First-principles data

According to PBE, CSi3(11-20) surface [R3m] (film 8.5 angstroms in thickness) has a calculated band gap of 0.0 eV.
At the HSE06@PBE level, Zn3CdTe3Se [R3m] shows a calculated band gap of 1.7 eV.
As measured, bulk LaCuOS (ZrCuSiAs type, P4/nmm) has a band gap of 3.1 eV (direct). At the HSE06 level, lanthanum copper oxysulfide(11-20) surface [P-6m2] (film 6.0 angstroms in thickness) shows a calculated band gap of 2.8 eV.
In the lab, MgZn2O3 (alloy, P63mc) shows a band gap of 3.99 eV (film, optical transmission). According to PBEsol, MgZn2O3 [Cm] has a calculated band gap of 1.4 eV.